Calculated properties

According to DFT (PBE), Ge3Sn (P3m1) has a mean atomic volume of 26.9 Å³/atom.
At the DFT (PBE) level, CrFeNi2P2 (P-62m) (+3% biaxial strain in the (0001) plane, other dimensions held) (remark: doubtful) shows an E_strain of 18.86 meV atom⁻¹.
At the WC level, ScCu2GaO4 (P-3m1) (at 3 GPa) shows a computed minimum direct energy gap of 1.645 eV.
According to DFT (PBE), ZnSiO3 (Ibam) (-2.25% biaxial strain in the (001) plane) has a largest O–ligand distance in the first coordination shell of 1.641 Å and a lattice strain Δd/d0 of the (001) planes of 1.764 %.
At the DFT (PBE) level, TiSiO4 (Cmmm) (-1% uniaxial strain along [001]) (remark: without LO-TO splitting) shows a highest-frequency Γ mode without LO–TO splitting of 829 cm^-1.
According to DFT (r2SCAN), bcc Fe (Im-3m) has a mean atomic volume of 11.7 Å³/atom. In the lab, it shows a volume of 11.64 Å³/atom (10 K, diffraction).
According to DFT (PBEsol), rhombohedral GeTe (-1% biaxial strain in the (0001) plane) has an E_strain of 1.862 meV atom⁻¹ and an average in-plane stress (tensile positive) of -1.057 GPa.
At the SCAN level, Pb2SbTaO6 (P4/mmm) shows a D(E) averaged from about 0.2 eV below to about 0.2 eV above EF of 0.199 states/eV per atom.
At the revTPSS level, Sc3InBN5 (R3m) shows an effective mass of electrons of 0.47 m_e.
At the DFT (LDA) level, Y2InN3 (C2/m) (remark: doubtful: it includes the strain energy of another functional's geometry) shows a heat of formation of -1.63 eV/atom.
According to DFT (PBE), thortveitite-type In2Si2O7 (+0.75% biaxial strain in the (100) plane) has a largest In–ligand distance in the first coordination shell of 2.284 Å and a lattice strain Δd/d0 of the (100) planes of -0.649 %.
According to DFT (PBE), V2TiMoO8 (Cmmm) has a D(E) averaged from about 0.4 eV below to about 0.4 eV above EF of 0.512 states/eV per atom, a spin polarisation in the vicinity of the Fermi level of 72.58 % and a maximum atom-resolved spin moment of 1.316 μ_B.